Crystal, Space group, Case, Theory, Remark, Mean atomic volume [Å³/atom], measured
orthorhombic W2C, -, -, revTPSS, -, 12.3, -
WVO4, Cmmm, [010] axis strained uniaxially by -1%, PET-OMat-S (machine-learned potential), doubtful: it relaxed to a cell whose proportions differ from the given one's by over 8%, 11.4, -
Ho2Co3Ga9, Cmcm, -, GGA-PBE, -, 15.8, -
wurtzite ZnO, P63mc, +1.5% biaxial strain in the (0001) plane, PBE+D3(BJ), -, 12.3, unstrained ZnO (P63mc): volume 11.80 Å³/atom (diffraction)